Calculated properties

LiAlCl4 in I-4 | r²SCAN (remark: doubtful: it relaxed to a cell whose proportions differ from the given one's by over 8%) | volume: 26.4 Å³/atom; vs lab value: LiAlCl4 (P21/c): volume 24.63 Å³/atom (diffraction)
intermetallic Hf<sub>2</sub>MnRh in P4/mmm, +1.6% uniaxial strain along [110], other dimensions held | r²SCAN | lowest optical phonon at the zone centre (negative if imaginary): 80.01 cm⁻¹